Calculated properties

crystal & symmetry & case & functional & remark & result & experiment \\
\hline
ZrTa2PdZn2 & I4mm & - & r2SCAN+D3(BJ)-ATM & doubtful: the cell and its end members may not have kept one structure & enthalpy of mixing ΔH$_{mix}$ from the P4/mmm end members Zr$_3$PdZn$_2$ and Ta$_3$PdZn$_2$ 23.31 meV atom⁻¹ & - \\
SrCa5S6 & C2/m & - & PET-OMat-S (machine-learned potential) & without LO-TO splitting & ω$_{max}$(Γ) 261 cm⁻¹ & - \\
LiCaZn$_4$Ga$_2$Al$_2$ & C222, no. 21 & - & WC & - & computed energy band gap 0.00 eV & - \\
CdZn$_2$SeTe$_2$ & Imm2, no. 44 & - & HSE06 & - & computed E$_g$ (direct) 1.885 eV & - \\
intermetallic TiPdSn & P6$_3$/mmc, no. 194 & - & PBEsol & - & ρ$_{ab}$ (phonon-limited, 300 K) 82.17 uOhm cm; phonon-limited resistivity along the c axis at 300 K 16.45 uOhm cm; total EPC strength λ 0.503; electron mean free path (EMFP) at 300 K 2.968 nm & - \\
LiSiNO & R3m, no. 160 & - & PBEsol & - & formation energy -1.87 eV per atom & - \\
intermetallic RuMn & R$\bar{3}$m, no. 166 & - & r2SCAN & not the ground state; doubtful & theoretical density 10.63 g/cc; avg. NN distance r$_{NN}$ 2.495 Å; lattice constant a 2.601 Å; c 24.97 Å; average nearest-neighbor distance at the 12-coordinate Ru site 2.620 Å & - \\
CaZnSn & P63/mmc & - & PBEsol & - & mean density of states in a window of roughly ±0.2 eV centred on E$_F$ 0.219 states/eV per atom; direction-averaged Drude plasma frequency 3.170 eV; Drude ħω_p (ab-plane component) 3.334 eV; c-axis Drude plasma frequency 2.812 eV; orientationally averaged ρλ figure of merit 35.52 10⁻¹⁶ Ω m²; bulk resistivity × MFP, basal plane 32.73 10⁻¹⁶ Ω m² & - \\
barium hexafluorohafnate & R$\bar{3}$m, no. 166 & - & HSE06 & - & computed energy band gap 9.25 eV & - \\
Al$_4$As$_3$Bi & P$\bar{4}$3m, no. 215 & - & HSE06 & - & computed energy band gap 0.99 eV & - \\
aluminum & Fm$\bar{3}$m, no. 225 & strained +2.25% in shear between [001] and [110] & SCAN & - & mean density of states in a window of roughly ±0.2 eV centred on E$_F$ 0.371 states/eV per atom; Fermi velocity averaged over the Fermi surface 15.18 10⁵ m/s; direction-averaged Drude plasma frequency 12.45 eV; orientationally averaged ρλ figure of merit 5.202 10⁻¹⁶ Ω m²; E$_{strained}$ − E$_{unstrained}$ 0.648 meV atom⁻¹; shear stress τ 0.747 GPa & unstrained Al (Fm-3m): plasma energy = 12.5 eV (Drude fit to optical data), product of resistivity and mean free path = 7.6 10⁻¹⁶ Ω m² (single crystal, by Fuchs' model, residual resistivity against thickness) \\
SrPdAuSi2 & I-4m2 & +2.4% uniaxial strain along [110], other dimensions held & PBEsol & - & mean density of states in a window of roughly ±0.2 eV centred on E$_F$ 0.448 states/eV per atom; E$_{strained}$ − E$_{unstrained}$ 4.277 meV atom⁻¹; stress along the uniaxial loading direction (positive for tension) 3.031 GPa & - \\
BAl$_3$AsSb$_3$ & R3m, no. 160 & - & r2SCAN & - & theoretical density 4.421 g/cc; avg. NN distance r$_{NN}$ 2.457 Å; lattice constant a 4.114 Å; c 40.90 Å; average nearest-neighbor distance at the 4-coordinate B site 2.431 Å & - \\
TaW2Ru & C2/m & - & MS0 & - & average volume per atom 15.5 Å^3/atom & - \\
intermetallic PtAl$_4$ & R$\bar{3}$m, no. 166 & same cell size and shape as NiAl$_4$ & HSE06 & without LO-TO splitting & ω$_{max}$(Γ) 426 cm⁻¹ & - \\
potassium palladium telluride K$_2$PdTe$_2$ & Immm, no. 71 & - & PBEsol+DMFT & - & largest screened d-shell local moment in the paramagnetic phase 0.000 μB; highest instantaneous on-site magnetic moment of the d electrons 0.704 μB & - \\